Calculated properties

DFT (LDA) gives BaSrF4 (space group P4/mmm) a formation energy per atom of -4.44 eV atom⁻¹.

vdW-DF-cx gives wurtzite aluminium nitride (space group P63mc, no. 186) a formation energy per atom of -1.57 eV atom⁻¹. Experimentally, it has a formation enthalpy of -318 kJ/mol (hexagonal, 298 K).

revPBE predicts that Hf3ZrO8 (space group P-1) (remark: doubtful: it includes the strain energy of another functional's geometry) has a formation energy per atom of -3.31 eV atom⁻¹.

DFT-PBE gives orthorhombic Co1 Pd1 (space group Imma, no. 74) a D_calc of 10.31 g/cc, a mean NN distance of 2.650 Å, a cell parameter a of 5.337 Å, a b-axis length of 7.536 Å and a unit cell dimension c of 5.299 Å.

DFT-PBE gives orthorhombic Ge2 Ti1 Zr1 (space group Amm2, no. 38) (under uniaxial strain of +1.5% in the [100] direction) a theoretical E_gap of 0.00 eV.

MACE-MPA-0 (machine-learned potential) gives klockmannite copper monoselenide ((0001) in-plane biaxial strain of +0.75%) a volume per atom of 20.8 Å³/atom. In the lab, unstrained CuSe (P63/mmc) shows a volume of 19.31 Å³/atom (diffraction).

PBE+D3(BJ) gives monoclinic Hf1 O8 Si2 Zr1 (space group C2/m, no. 12) a Hill shear modulus of 41.33 GPa, an E_VRH of 102.7 GPa and a Poisson's ratio νH in the Hill approximation of 0.242.

rev-vdW-DF2 predicts that orthorhombic As1 Sb1 Se1 Te2 (space group Imm2, no. 44) has a formation energy per atom of -0.02 eV atom⁻¹.